First-principles data

According to SevenNet-l3i5 (machine-learned potential), cubic BaTiO3 (Pm-3m) (remark: without LO-TO splitting) has a highest zone-center phonon of 455 cm-1. Experiment gives BaTiO3 (P4mm) a highest zone-centre phonon of 515 cm⁻¹ (single crystal, Raman).